At the r2SCAN meta-GGA level, PdTlY in No. 189 shows a wavelength (dip in reflectance) of 460 nm and a reflectance (dip in reflectance) of 46 %. At the r2SCAN meta-GGA level, Ge2Mn2U in No. 139 shows a states at the Fermi level per eV per atom of its element (U 6d) of 0.41, a states at the Fermi level per eV per atom of its element (U 5f) of 1.71, a states at the Fermi level per eV per atom of its element (Mn 3d) of 0.39, a states at the Fermi level per eV per atom of its element (Ge 4s) of 0.016 and a states at the Fermi level per eV per atom of its element (Ge 4p) of 0.14. According to r2SCAN+U, MoO6SrV in No. 1 has a nearest neighbours (V–O) of 1.73 Å, a nearest neighbours (Mo–O) of 1.82 Å and a nearest neighbours (Sr–O) of 2.49 Å. At the r2SCAN+rVV10 level, Ba3I2P3 in No. 62 shows a volume of 34.7 Å³/atom. Measurements on it find a volume of 35.46 Å³/atom (diffraction). At the HSE06 hybrid DFT level, CoPO4 in P21 shows a sizes of the largest moments within atomic spheres (Co) of 2.98 μB and a sizes of the largest moments within atomic spheres (O) of 0.14 μB. In experiments on CoPO4 (Pnma), the ordered moment is 3.1 μB (for Co, neutron powder diffraction). At the r2SCAN+U shifted to the HSE06 gap level, Ce2Cl4F3K in No. 65 shows a refractive index at 589 nm (along a) of 1.63, a refractive index at 589 nm (along b) of 1.58 and a refractive index at 589 nm (along c) of 1.52. At the r2SCAN shifted to the HSE06 gap level, Cs2F3Rb in No. 71 shows a refractive index at long wavelengths of 1.50, an electronic permittivity of 2.24, a refractive index at 589 nm of 1.51, a birefringence at long wavelengths of 0.001, a birefringence at 589 nm of 0.001 and a Abbe number of 79. According to r2SCAN meta-GGA, INaO6Pd in No. 149 has a hole mass (in the ab plane) of 8.1 m_e and a hole mass (along c) of 5.8 m_e.